Calculated properties

crystal & symmetry & system & measured & functional & calculated E_gap [eV] \\
\hline
intermetallic MoZn12 & Im-3, cubic & - & - & HSE12s & 0.00 \\
intermetallic BaCu2Bi4 & Cmmm, orthorhombic & (010) in-plane biaxial strain of +1.6% & - & r2SCAN+D3(BJ) & 0.00 \\
MoW3Se7Te & P3m1 & - & - & rev-vdW-DF2 & 0.69 \\
Ca4Ag3Ge & R-3m & +1.6% uniaxial strain along [11-20] & - & mBEEF & 0.00 \\
intermetallic TiRuAl2 & F-43m, cubic & (111) in-plane biaxial strain of +2.25% & - & QSGW & 0.53 \\
Ba2Bi2O7 & Imma & - & - & hybrid DFT (HSE06) & 1.39 \\
In5AlP4Sb2 & P3m1, trigonal & - & - & DFT (r2SCAN) & 0.00 \\
C7H5Br2NO2 & P-1, triclinic & - & - & MN12-SX & 3.71 \\
In6NP4As & P3m1 & - & - & sX-LDA & 0.00 \\
CdIn2GeAs4 & I-42m & - & - & hybrid DFT (HSE06) & 0.40 \\
PbCd4S3Se2 & C2/m & - & - & EV93 & 0.71 \\
indium telluride (In7Te10) & R32, rhombohedral & (0001) in-plane biaxial strain of +1.5% & - & r2SCANh & 1.84 \\
C2H3As & Cmc21, orthorhombic & - & - & HSE06+D3 & 4.07 \\
Mo2WRu4Co & C2/m & at 2.5 GPa & - & DFT-PBEsol & 0.00 \\
InAl5As5Sb & Cm, monoclinic & uniaxial [010] strain of -0.8% & - & hybrid DFT (HSE06) & 1.60 \\
tetragonal perovskite monostrontium ruthenate & I4/mcm, tetragonal & pressure: 3 GPa & SrRuO3 (Pnma) at ambient pressure: band gap 0 eV (a metal, no gap) & r2SCAN+rVV10 & 0.00 \\